Calculated properties

- PdAu (I4_1/amd): DFT (PBEsol) computed band gap Eg 0.00 eV
- Ba2AlTaO6 (Fm-3m), at 5 GPa: GW (G0W0@PBEsol) computed band gap Eg 5.35 eV
- Al2SrO4 (Pnma): hybrid DFT (HSE06) computed band gap Eg 6.27 eV; vs observed: Al2SrO4 (P21): optical gap = 6.5 eV (onset of fundamental absorption in VUV spectra)
- wurtzite CdS (P6_3mc): hybrid DFT (HSE06) computed band gap Eg 2.22 eV; vs observed: band gap = 2.42 eV (bulk)
- AlTaB4 (P6/mmm): HSE12s computed band gap Eg 0.00 eV
- Cd2BaN2 (P-3m1): DFT (r2SCAN) computed band gap Eg 0.24 eV
- La4Ti3O12 (R-3), -1.2% biaxial strain in the (11-20) plane: mBEEF computed band gap Eg 3.40 eV; vs observed: unstrained La4Ti3O12 (R-3): band gap = 3.95 eV (powder, diffuse reflectance onset)
- CaCu4P2 (R-3m), +0.5% biaxial strain in the (0001) plane: DFT (r2SCAN) computed band gap Eg 0.00 eV